{"formula": "monoclinic Y6Ag4AlGa", "sg": "C2/m", "xc": "r2SCAN meta-GGA", "volume [Å³ per atom]": 23.7}
{"formula": "monoclinic Al2B4SbPAs4", "sg": "Cm", "xc": "SCAN+rVV10", "volume [Å³ per atom]": 16.7}
{"formula": "orthorhombic magnesium tetraboride", "sg": "Pnma", "xc": "DFT (PBEsol)", "volume [Å³ per atom]": 8.8, "experimental value": "volume = 9.04 Å³/atom (diffraction)"}
{"formula": "B2 NiAl", "sg": "Pm-3m", "xc": "DFT-LDA", "volume [Å³ per atom]": 11.4, "experimental value": "volume = 11.96 Å³/atom (diffraction)"}
{"formula": "MgZr3Ru2", "sg": "P4/mmm", "xc": "r2SCAN meta-GGA", "volume [Å³ per atom]": 18.6}
{"formula": "Hf2PSe2", "sg": "R-3m", "xc": "r²SCAN+D3(BJ)", "volume [Å³ per atom]": 21.8}
{"formula": "orthorhombic BaPt2CuAu2", "sg": "Cccm", "xc": "r²SCAN+SOC", "volume [Å³ per atom]": 19.8}
{"formula": "orthorhombic BaNiGe", "sg": "Cmce", "xc": "MACE-MPA-0 (machine-learned potential)", "volume [Å³ per atom]": 25.7, "experimental value": "BaNiGe (Pnma): volume = 25.03 Å³/atom (293 K, diffraction)"}
{"formula": "orthorhombic HfZrAs2S2", "sg": "Imm2", "xc": "MACE-MPA-0 (machine-learned potential)", "volume [Å³ per atom]": 19.3}
{"formula": "tetragonal Mn2NiPd", "sg": "P4/mmm", "xc": "r²SCAN+rVV10", "remark": "doubtful: it relaxed to a cell whose proportions differ from the given one's by over 8%", "volume [Å³ per atom]": 13.7}
{"formula": "Hf2Nb3MoN6", "sg": "Amm2", "xc": "DFT (PBEsol)", "volume [Å³ per atom]": 10.6}
{"formula": "rhombohedral Cd4HgS2Se3", "sg": "R3m", "xc": "DFT (PBEsol)", "volume [Å³ per atom]": 27.0}
{"formula": "orthorhombic Ti3MoZn2", "sg": "Cmmm", "xc": "SevenNet-0 (machine-learned potential)", "volume [Å³ per atom]": 15.7}
{"formula": "monoclinic HfH2S2", "sg": "C2/m", "xc": "BEEF-vdW", "volume [Å³ per atom]": 20.6}
{"formula": "Cu3Ag2Zn", "sg": "Cmmm", "xc": "MACE-MPA-0 (machine-learned potential)", "volume [Å³ per atom]": 14.4}
{"formula": "tetragonal CdMg4O5", "sg": "I-4", "xc": "MACE-MPA-0 (machine-learned potential)", "volume [Å³ per atom]": 13.0}
{"formula": "orthorhombic La2Ag3Cu", "sg": "Pmm2", "xc": "DFT (PBEsol)", "volume [Å³ per atom]": 22.7}
{"formula": "monoclinic GaSnTe", "sg": "C2/m", "xc": "r²SCAN+D3(BJ)", "volume [Å³ per atom]": 32.2}
{"formula": "cubic HfFe5", "sg": "F-43m", "xc": "r2SCAN meta-GGA", "volume [Å³ per atom]": 13.3}
{"formula": "monoclinic Ra2Bi3SbO12", "sg": "C2", "xc": "PET-MAD-S 1.6 (machine-learned potential)", "volume [Å³ per atom]": 17.4}
{"formula": "Rh4Ni", "sg": "C2/m", "xc": "r2SCAN meta-GGA", "remark": "doubtful", "volume [Å³ per atom]": 13.2}
{"formula": "KNa2YCl6", "sg": "R-3", "xc": "TM", "volume [Å³ per atom]": 28.5}
{"formula": "tetragonal YRh2B2C", "sg": "I4/mmm", "xc": "r2SCAN meta-GGA", "volume [Å³ per atom]": 12.2}
{"formula": "tetragonal Fe5PtPd3Ni", "sg": "P4mm", "xc": "EAM (force field)", "volume [Å³ per atom]": 12.8}
{"formula": "monoclinic LaY3O6", "sg": "Cm", "xc": "DFT (PBEsol)", "volume [Å³ per atom]": 13.9}
{"formula": "rhombohedral FrNa2Cu3P2", "sg": "R-3m", "xc": "r2SCAN meta-GGA", "volume [Å³ per atom]": 23.6}
{"formula": "monoclinic Ti3Rh6FeCo2", "sg": "C2/m", "xc": "DFT (PBEsol)", "remark": "not the ground state", "volume [Å³ per atom]": 13.0}
{"formula": "trigonal Zn6S5Se", "sg": "P31m", "xc": "HSE06 hybrid DFT", "volume [Å³ per atom]": 20.5}
{"formula": "La3Ga6Si5Ge", "sg": "R3", "xc": "HSE06 hybrid DFT", "volume [Å³ per atom]": 22.0}
{"formula": "cubic TaAlCo4", "sg": "F-43m", "xc": "EAM (force field)", "volume [Å³ per atom]": 13.1}
{"formula": "monoclinic NiSn6Bi", "sg": "C2/m", "xc": "DFT (PBEsol)", "volume [Å³ per atom]": 28.2}
{"formula": "rhombohedral Mg2Cd3SeTe4", "sg": "R3m", "xc": "HSE06 hybrid DFT", "volume [Å³ per atom]": 33.3}